According to SevenNet-0 (machine-learned potential), rock-salt GaAs (space group Fm-3m) has a Hill-averaged shear modulus G<sub>H</sub> of 31.21 GPa, a Young's modulus (Voigt–Reuss–Hill average) of 81.58 GPa, an energy difference ΔE with respect to the zincblende phase of 259.1 meV/atom, a VRH Poisson's ratio of 0.307, a polycrystalline longitudinal elastic wave velocity v<sub>l</sub> of 4.233 km/s and a speed of sound (shear waves, polycrystal) of 2.235 km/s. Experimentally, GaAs (F-43m) has a shear modulus of 46.6 GPa, a Young's modulus of 118 GPa, a Poisson's ratio of 0.244 (isotropic average of measured elastic constants), a longitudinal speed of sound of 5.15 km/s (acoustic velocity for backward Brillouin scattering) and a transverse speed of sound of 3.35 km/s (300 K).

According to PBEsol, Pb<sub>2</sub>FeTaO<sub>6</sub> (space group P4/mmm) (+2.4% biaxial strain parallel to (001), zero out-of-plane strain) (remark: not the ground state) has a net spin moment of 0.40 μB per atom.

According to PET-OMAD-S (machine-learned potential), Cs4Si3S3 (space group Fmm2) (remark: without LO-TO splitting) has a highest-frequency Γ mode without LO–TO splitting of 514 1/cm.

At the GFN1-xTB (tight binding) level, PbSi<sub>7</sub> (space group I-42m) shows a Hill-averaged shear modulus G<sub>H</sub> of 36.60 GPa, a Young's modulus (Voigt–Reuss–Hill average) of 94.30 GPa, an elastic constant C<sub>11</sub> of 108.8 GPa, an elastic constant C<sub>12</sub> of 56.34 GPa, an elastic constant C<sub>13</sub> of 57.02 GPa and an elastic constant C<sub>33</sub> of 110.3 GPa.

At the PBE level, TaCrC2 (space group P-6m2) shows a density of states within about 0.2 eV of the Fermi energy of 0.672 states/eV per atom and an average band velocity magnitude at E<sub>F</sub> of 3.519 10⁵ m/s.

According to HSE06@PBE, CaZrO<sub>3</sub> (space group P4mm) has a calculated direct band gap of 5.668 eV.

At the rigid-ion Morse (force field) level, ZnSiO3 (space group C2/m) (remark: doubtful: it relaxed to a cell whose proportions differ from the given one's by over 8%) shows a lowest q = 0 optical phonon frequency ν<sub>opt</sub> (minus sign if imaginary) of 101.3 1/cm.

According to PBE, Zn2GeSiN4 (space group Pc) (+1% biaxial strain in the (100) plane) has an atomic volume of 11.3 Å³ per atom.

At the PBE level, a sheet of W<sub>3</sub>Se<sub>5</sub>S (biaxial in-plane strain ε = +1%) (remark: doubtful) shows an EA of 3.66 eV.

At the PBEsol level, FeNiSn<sub>2</sub> (space group P6/mmm) (external pressure of 3 GPa) shows a length of lattice vector a of 5.182 Å, a c-axis lattice parameter of 8.549 Å, a theoretical density of 8.819 g/cm3, an average nearest-neighbour interatomic distance of 2.590 Å, a shortest Sn–X distance (X in the first shell) of 2.589 Å and a longest center-to-vertex distance in the Sn coordination polyhedron of 2.628 Å.

At the MS2 level, FeAs (space group P6<sub>3</sub>/mmc) (initially P63/mmc) shows a net spin moment of 0.32 μB per atom.

According to PET-MAD-S 1.6 (machine-learned potential), Ta<sub>2</sub>NbWS<sub>8</sub> (space group P-1) has a bulk modulus B<sub>0</sub> of 79 GPa.